First-principles data

Within r2SCAN+D3(BJ), a Bi atom occupying a Hg lattice site in montroydite (HgO) [#62] (12.5% Bi substitution) is found to have a lattice constant a of 7.002 Å, a lattice constant b of 5.175 Å, a lattice constant c of 3.519 Å and a change in volume per atom of -2.014 %.

Within r²SCAN, CaAg3Ga2 [#191] is found to have a lattice constant a of 5.653 Å and a lattice constant c of 4.298 Å.

An Au atom occupying a Si lattice site (site 2 of 2) in α-Si3N4 [#159] (1 of 12 replaced) was studied in r²SCAN, where its lattice constant a equals 7.916 Å, its lattice constant c equals 5.534 Å, its mean distance from the doped site to its 4 nearest neighbours equals 2.080 Å and its change in volume per atom equals 3.258 %.

Within GGA-PBEsol, RhPt2 [#139] is found to have a lattice constant a of 2.735 Å and a lattice constant c of 11.65 Å.

A N atom occupying an O lattice site (3-fold site) in CaH2PbO2Br2 [#8] (1 of 8 replaced) was studied in r²SCAN, where its lattice constant a equals 11.55 Å, its lattice constant b equals 3.953 Å, its lattice constant c equals 7.347 Å, its mean distance from the doped site to its nearest neighbour equals 1.022 Å and its change in volume per atom equals 0.169 %.

A Ga atom occupying a Si lattice site (site 3 of 3) in Ti13Si3 [#25] (1 of 6 replaced) was studied in r²SCAN, where its lattice constant a equals 4.548 Å, its lattice constant b equals 5.786 Å, its lattice constant c equals 9.734 Å, its mean distance from the doped site to its 12 nearest neighbours equals 2.841 Å and its change in volume per atom equals 0.638 %.

Within GGA-PBEsol, Er substituting for Pb in galena (PbS) [Fm-3m] (1 in 16) is found to have a lattice constant a of 5.888 Å, a mean distance from the doped site to its 6 nearest neighbours of 2.823 Å and a change in volume per atom of -0.790 %.

A Hf atom occupying a Cr lattice site in C40 CrSi2 (1 of 9 replaced) was studied in r²SCAN, where its lattice constant a equals 4.456 Å, its lattice constant c equals 6.333 Å, its mean distance from the doped site to its 10 nearest neighbours equals 2.603 Å and its change in volume per atom equals 4.376 %.

Within HSE, Ga2Al3P5 [#5] is found to have a lattice constant a of 12.23 Å, a lattice constant b of 5.465 Å, a lattice constant c of 8.644 Å, a density of 3.052 g/cm³, a mean distance to the nearest neighbour of 2.366 Å and a β of the conventional cell of 135.0 °.

Sc8Ni6InSn [#10] was studied in r²SCAN (remark: doubtful: the k-mesh, or the interpolation on it, may be too coarse), where its lattice constant a equals 7.979 Å, its lattice constant b equals 4.605 Å and its lattice constant c equals 7.980 Å.

Within r²SCAN, As substituting for Sb in Cu5Sb [C2/m] (1 in 6) is found to have a lattice constant a of 8.161 Å, a lattice constant b of 3.762 Å, a lattice constant c of 5.406 Å, a mean distance from the doped site to its 12 nearest neighbours of 2.643 Å and a change in volume per atom of -1.362 %.

Within r²SCAN, an atomically thin sheet of InSbSe3 is found to have a lattice constant a of 4.019 Å and a height between the outermost atoms of 6.552 Å.

A Sb atom occupying a Te lattice site in Zr4S2Se5Te [#156] (1 of 4 replaced) was studied in r2SCAN+D3(BJ), where its lattice constant a equals 3.764 Å, its lattice constant c equals 24.77 Å, its mean distance from the doped site to its 3 nearest neighbours equals 2.967 Å and its change in volume per atom equals -0.408 %.

Within r²SCAN, MgLa2Au3Ga4 [#115] is found to have a lattice constant a of 4.375 Å and a lattice constant c of 11.03 Å.

Within r²SCAN, a Sn atom occupying a Ga lattice site (site 2 of 2) in Ga4AlAs5 [#8] (1 of 12 replaced) is found to have a lattice constant a of 6.987 Å, a lattice constant b of 20.24 Å, a lattice constant c of 4.044 Å, a mean distance from the doped site to its 4 nearest neighbours of 2.637 Å and a change in volume per atom of 2.840 %.

Bi substituting for Zn in Mg2ZnO3 [P-3m1] (1 in 4) was studied in r²SCAN, where its lattice constant a equals 3.049 Å, its lattice constant c equals 7.648 Å, its mean distance from the doped site to its 6 nearest neighbours equals 2.348 Å and its change in volume per atom equals 9.005 %.

Within r²SCAN, a Pb atom occupying a Zr lattice site in ZrTe [#187] (1 of 18 replaced) is found to have a lattice constant a of 3.831 Å, a lattice constant c of 3.901 Å, a mean distance from the doped site to its 6 nearest neighbours of 3.078 Å and a change in volume per atom of 2.210 %.

Within GGA-PBEsol, Sc2Fe3Si [#194] is found to have a lattice constant a of 4.905 Å, a lattice constant c of 7.791 Å, a density of 5.842 g/cm³, a mean distance to the nearest neighbour of 2.529 Å and a shortest distance between two atoms of 2.378 Å. Experimentally, it has a = 4.962, c = 8.079 Å (Mg2Cu3Si type, X-ray diffraction).

cubic MgO2 was studied in HSE, where its lattice constant a equals 4.831 Å, its density equals 3.316 g/cm³, its mean distance to the nearest neighbour equals 1.672 Å and its mean distance from Mg to its 6 nearest neighbours equals 2.080 Å. Measurements on it find a density of 3.3 g/cm³. Measurements on MgO2 (Pa-3) find a = 4.839 Å (nanostructure, powder XRD matched to a JCPDF card).

An Y atom occupying an In lattice site in TlSe-type InGaTe2 (1 of 8 replaced) was studied in r²SCAN, where its lattice constant a equals 8.379 Å, its lattice constant c equals 6.829 Å, its mean distance from the doped site to its 10 nearest neighbours equals 3.448 Å and its change in volume per atom equals -3.210 %.

As substituting for Ge (next to 2 Ge and 2 Sn) in SnGe [Cm] (1 in 18) was studied in r²SCAN, where its lattice constant a equals 14.34 Å, its lattice constant b equals 4.367 Å, its lattice constant c equals 6.119 Å, its mean distance from the doped site to its 4 nearest neighbours equals 2.653 Å and its change in volume per atom equals 0.543 %.

Within r²SCAN, In3PSb2 [#8] is found to have a lattice constant a of 7.750 Å, a lattice constant b of 13.45 Å, a lattice constant c of 7.769 Å, a density of 5.380 g/cm³, a mean distance to the nearest neighbour of 2.673 Å and a β of the conventional cell of 109.3 °.

Within r²SCAN, WAu19Sn4 [#146] is found to have a lattice constant a of 10.34 Å and a lattice constant c of 14.36 Å.

AlB2PAs2 [#44] was studied in r²SCAN, where its lattice constant a equals 3.519 Å, its lattice constant b equals 10.56 Å and its lattice constant c equals 5.097 Å.

Within r²SCAN, a P atom occupying a Si lattice site (site 2 of 5) in Ti2Si5C7 [#160] (20% P substitution) is found to have a lattice constant a of 3.113 Å, a lattice constant c of 55.17 Å, a mean distance from the doped site to its 4 nearest neighbours of 1.876 Å and a change in volume per atom of -0.766 %.

La2ScTe2S2 [#139] was studied in r²SCAN, where its lattice constant a equals 4.838 Å, its lattice constant c equals 16.47 Å, its density equals 5.532 g/cm³, its mean distance to the nearest neighbour equals 2.780 Å and its shortest distance between two atoms equals 2.419 Å.

Within r²SCAN, an Au atom occupying a Mg lattice site in Rb3MgH5 [#140] (1 of 4 replaced) is found to have a lattice constant a of 7.932 Å, a lattice constant c of 12.28 Å, a mean distance from the doped site to its 4 nearest neighbours of 1.685 Å and a change in volume per atom of 1.022 %.

Within r²SCAN, Sc substituting for Sr in SrMgSi [Pnma] (1 in 16) is found to have a lattice constant a of 7.740 Å, a lattice constant b of 4.564 Å, a lattice constant c of 8.497 Å, a mean distance from the doped site to its 16 nearest neighbours of 3.501 Å and a change in volume per atom of -1.417 %.

Within r²SCAN, Hg4Zn2Se3S3 [#8] is found to have a lattice constant a of 7.165 Å, a lattice constant b of 4.145 Å, a lattice constant c of 20.63 Å, a density of 6.863 g/cm³, a mean distance to the nearest neighbour of 2.512 Å and a mean distance from S to its 4 nearest neighbours of 2.535 Å.

Ca2Ag6Zn [P-3m1] was studied in r²SCAN, where its lattice constant a equals 5.915 Å, its lattice constant c equals 6.100 Å, its density equals 7.122 g/cm³, its mean distance to the nearest neighbour equals 2.757 Å and its shortest distance between two atoms equals 2.647 Å.

Ag2CuSbS4 [#121] was studied in r²SCAN, where its lattice constant a equals 5.452 Å and its lattice constant c equals 12.05 Å.

Within GGA-PBEsol, an Ir atom occupying a Pt lattice site (site 1 of 3) in Fe2Co3Pt5 [#123] (20% Ir substitution) is found to have a lattice constant a of 2.660 Å, a lattice constant c of 18.24 Å, a mean distance from the doped site to its 12 nearest neighbours of 2.580 Å and a change in volume per atom of -1.847 %.